DFT results

compound & symmetry & system & theory & bulk modulus B$_{0}$ [GPa] & observed \\
\hline
NbFeF$_{6}$ & No. 225 & - & rVV10 & 81 & - \\
PtHf$_{2}$Si$_{2}$ & No. 12 & - & r2SCAN & 180 & - \\
D03 GaFe$_{3}$ & No. 225 & - & SevenNet-l3i5 (machine-learned potential) & 142 & - \\
MgLiBN$_{2}$ & No. 119 & - & HSE06 & 87 & - \\
SnCuNi$_{2}$ & No. 123 & cell parameters taken from Pd$_{2}$CuSn & PET-OMat-S (machine-learned potential) & 54 & - \\
Be2CuGaTe4 & I-42m & - & SevenNet-l3i5 (machine-learned potential) & 46 & - \\
BiSc$_{3}$N & No. 221 & - & PET-OMat-S (machine-learned potential) & 92 & - \\
Al$_{2}$Ti$_{2}$HfN$_{5}$ & No. 166 & - & PET-OMat-S (machine-learned potential) & 242 & - \\
ordered Cs$_{0.5}$K$_{0.5}$CaBi & No. 99 & - & LDA+SOC & 19 & - \\
AlAgPtSc & No. 216 & cell parameters taken from ScPtCuAl & r2SCAN & 198 & - \\
Pt$_{2}$W$_{3}$Ta & No. 65 & - & PBEsol & 303 & - \\
Mg$_{6}$BeTe$_{7}$ & No. 146 & - & PBEsol & 39 & - \\
Mg4S2SeTe & P-4m2 & - & PBEsol & 49 & - \\
GaCuSiSe$_{4}$ & No. 40 & - & PET-OMat-S (machine-learned potential) & 35 & - \\
Pt$_{5}$Mo & No. 189 & - & MACE-MPA-0 (machine-learned potential) & 257 & - \\
Ti$_{2}$PBi & No. 194 & - & LDA & 124 & - \\
PtSc$_{3}$ & No. 63 & - & PET-OMat-S (machine-learned potential) & 71 & - \\
InNiY & No. 12 & - & PBEsol & 84 & - \\
AgCa & No. 221 & - & HSE12s+SOC & 33 & - \\
Cs2KGaF6 & Fm-3m & - & PBEsol & 39 & - \\
InPd$_{2}$Zr$_{2}$P & No. 122 & - & PET-OMAD-S (machine-learned potential) & 132 & - \\
VRb$_{3}$SeTe$_{3}$ & No. 160 & cell parameters taken from Rb$_{3}$NbSeTe$_{3}$ & PET-OMat-S (machine-learned potential) & 9 & - \\
ScInS2 & P-3m1 & - & r2SCAN & 52 & - \\
TaP & No. 194 & - & PBEsol & 159 & TaP (I41md): bulk modulus 225 GPa (synchrotron XRD in a diamond anvil cell) \\